DFT results

HISS run on tetragonal LiSr2AgO4 (P4/mmm) finished: calculated maximum gap around the Fermi energy = 2.928 eV, calculated ε(lowest unoccupied) − ε(highest occupied) = 2.928 eV
hybrid DFT (HSE06) run on orthorhombic tellurium dioxide (TeO2) (P2_12_12_1) finished: calculated maximum gap around the Fermi energy = 4.252 eV, calculated ε(lowest unoccupied) − ε(highest occupied) = 4.252 eV; vs experimental value: TeO2 (P41212): optical gap = 3.69 eV (from a Tauc plot for an indirect gap, at room temperature, by diffuse reflectance, on a powder)
HSEsol run on CsC2O2 (C2/m) finished: calculated maximum gap around the Fermi energy = 4.190 eV, calculated ε(lowest unoccupied) − ε(highest occupied) = 4.190 eV
DD-RSH-CAM run on perovskite calcium titanium oxide (Pnma), strontium incorporated on the calcium sublattice, sublattice concentration 1/8 finished: calculated maximum gap around the Fermi energy = 5.002 eV, calculated ε(lowest unoccupied) − ε(highest occupied) = 5.002 eV; vs experimental value: undoped CaTiO3 (Pnma): band gap = 3.5 eV (powder)
hybrid DFT (HSE06) run on monoclinic In3Ga2Al3As8 (Cm), neutral aluminum-on-indium antisite defect (site 2 of 3), 48 atoms per supercell finished: calculated maximum gap around the Fermi energy = 1.029 eV, calculated ε(lowest unoccupied) − ε(highest occupied) = 1.029 eV
hybrid DFT (HSE06) run on orthorhombic Cd4ZnS4Te (Imm2) finished: calculated maximum gap around the Fermi energy = 1.281 eV, calculated ε(lowest unoccupied) − ε(highest occupied) = 1.281 eV
r2SCANh run on monoclinic monocalcium aluminate (CaAl2O4) (P2_1/m), molybdenum incorporated on the calcium sublattice, sublattice concentration 1/4 finished: calculated maximum gap around the Fermi energy = 3.218 eV, calculated ε(lowest unoccupied) − ε(highest occupied) = 3.218 eV, cell spin magnetic moment = 4 μB, maximum atom-resolved spin moment = 2.437 μB
hybrid DFT (HSE06) run on Pb4S3Se (Fmm2), In substituting for Pb (next to 5 S and 1 Se), 1 in 16 finished: calculated maximum gap around the Fermi energy = 0.296 eV, calculated ε(lowest unoccupied) − ε(highest occupied) = 0.000 eV